DFT results

| crystal | symmetry | case | theory | remark | result | measured |
|---|---|---|---|---|---|---|
| ScGe2SbTe5 | P3m1 | - | rVV10 | - | cell volume per atom 30.5 A^3/atom | - |
| B3NPAs | P3m1, trigonal | - | PBEsol | doubtful: the gap is so narrow that the bands may be inverted | average electron effective mass 0.32 m_0 | - |
| ordered Sc0.25Ga0.25Al0.5N | Pm, monoclinic | - | r2SCAN | - | calculated VBM–CBM gap 3.72 eV | - |
| MnS2 | Fd-3m | - | PBE+rVV10L | - | density of states N(E) averaged over approximately EF ± 0.4 eV 0.308 states/eV per atom; spin polarisation in the vicinity of the Fermi level -13.43 %; largest local magnetic moment (spin contribution) 2.878 μB | MnS2 (Pa-3): ordered moment = 5 μB (for Mn, 4.2 K) |
| TiZrPTe2 | - | sheet | PBE | - | density of states N(E) averaged over approximately EF ± 0.2 eV 0.460 states/eV per atom | - |
| ordered Ga0.5Al0.5BN2 | Cm, monoclinic | -1% biaxial strain in the (100) plane | LDA | - | average electron effective mass 0.62 m_0 | - |
| Mg3GeZn2O6 | P3m1, trigonal | - | PBEsol | - | average electron effective mass 1.00 m_0 | - |
| ordered Ta0.4Nb0.6N | Cm, monoclinic | - | PBE | - | cell volume per atom 10.9 A^3/atom | - |
| ordered AlTe0.25Se0.5S0.25 | P3m1, trigonal | - | PET-OMat-S+D3(BJ) (machine-learned potential) | - | cell volume per atom 25.1 A^3/atom | - |
| Zn2NCl | P3m1 | -1% biaxial strain in the (0001) plane | LDA | - | cell volume per atom 15.4 A^3/atom | - |
| MnCoB2 (manganese cobalt boride) | Amm2, orthorhombic | - | WC | - | density of states N(E) averaged over approximately EF ± 0.2 eV 0.738 states/eV per atom; mean Fermi speed 2.144 10⁵ m/s; spin polarisation in the vicinity of the Fermi level -32.03 %; largest local magnetic moment (spin contribution) 1.534 μB | - |
| ordered GaP0.5As0.5 | F-43m, cubic | - | revPBE+D3 | - | ΔHf -0.40 eV per atom | - |
| wurtzite MgS | P63mc | -0.8% biaxial strain in the (0001) plane | PBE | - | calculated minimum direct band gap 3.485 eV | - |
| rutile HfO2 | - | - | PET-OMat-S (machine-learned potential) | - | cell volume per atom 12.7 A^3/atom | HfO2 (P21/c): volume = 11.53 Å³/atom (diffraction) |
| Ba2ZrSnO6 (barium zirconium tin oxide) | P4/mmm, tetragonal | +0.5% uniaxial strain along [100] | HSE06@PBE | - | calculated VBM–CBM gap 3.92 eV | unstrained BaZr0.5Sn0.5O3 (alloy, Pm-3m): band gap = 4.2 eV (UV-vis diffuse reflectance at room temperature) |
| MoAsI | R3m, rhombohedral | -1% uniaxial strain along [1-100] | PBE+D3(BJ) | - | mean transverse normal strain 0.224 % | - |
| GaAl2As3 (gallium aluminum arsenide) | Imm2, orthorhombic | - | PET-OMAD-S+D3(BJ) (machine-learned potential) | - | cell volume per atom 22.2 A^3/atom | - |
| ordered Hf0.5Zr0.25Ti0.25O2 | R3m, rhombohedral | at 4 GPa | r2SCAN | - | cell parameter a 3.538 angstrom; c lattice constant 34.19 angstrom; theoretical density 8.389 g/cm3; average distance from each atom to its closest neighbor 2.121 angstrom; minimum distance from O to its nearest neighbors 2.010 angstrom; distance from oxygen to the furthest atom in its first coordination sphere 2.483 angstrom | - |
| BaAg2Se2 (barium silver selenide) | I4/mmm, tetragonal | +2% biaxial strain in the (001) plane | PBE | without LO-TO splitting | highest Γ-point phonon frequency 151 1/cm | - |
| ReO3-type MoO3 | Pm-3m, cubic | - | HSEsol | doubtful: the step to a band edge, which was taken from another method's bands, may not hold here | calculated minimum direct band gap 1.839 eV | MoO3 (orthorhombic alpha-MoO3, Pnma): smallest direct gap = 3.2 eV (nanostructure, diffuse reflectance spectroscopy) |
| TiGeSi2N4O2 | P1 | - | HSE06 | - | calculated minimum direct band gap 4.154 eV | - |
| KSrI3 | P4/mbm | - | PW91 | - | ΔHf -1.88 eV per atom | - |
| ordered Ga0.5Al0.5P0.25As0.75 | Cm, monoclinic | +1% uniaxial strain along [100] | r2SCAN | - | calculated VBM–CBM gap 1.50 eV | - |
| PbSiCl6 | P312 | - | PBE+D3(BJ) | without LO-TO splitting | highest Γ-point phonon frequency 381 1/cm | - |
| WO2F2 | Pmc21, orthorhombic | +2% biaxial strain in the (100) plane | rev-vdW-DF2 | - | cell volume per atom 20.2 A^3/atom | - |
| ordered NiGe0.25Si0.75 | Pm, monoclinic | -2% biaxial strain in the (001) plane | PBEsol | - | cell volume per atom 11.9 A^3/atom | - |
| PbHf4C3Ge2 | R3m, rhombohedral | at 6 GPa | LDA | - | cell volume per atom 17.9 A^3/atom | - |
| AgGaO2 (silver gallium oxide) | P63/mmc, hexagonal | on the lattice of AgAlO2 | mBJ | - | calculated VBM–CBM gap 1.92 eV | unstrained AgGaO2 (α, delafossite, R-3m): band gap = 2.38 eV |
| Na-Hg compound Na2Hg | I4/mcm, tetragonal | - | PBE | - | minimum optical phonon frequency ω_min at the Γ point (imaginary modes negative) 32.01 1/cm | - |
| Au-Cu-Sn compound AuCuSn2 | P-6m2, hexagonal | -1% uniaxial strain along [1-100] | PBEsol | - | calculated VBM–CBM gap 0.00 eV | - |
| YAl2GaN4 (yttrium aluminum gallium nitride) | Cmmm, orthorhombic | - | RPBE | - | orientationally averaged effective hole mass (harmonic average) 0.625 m_0 | - |
| La2O2Se | P-3m1, trigonal | -3% biaxial strain in the (0001) plane | PET-OMat-S (machine-learned potential) | - | minimum optical phonon frequency ω_min at the Γ point (imaginary modes negative) 99.67 1/cm | - |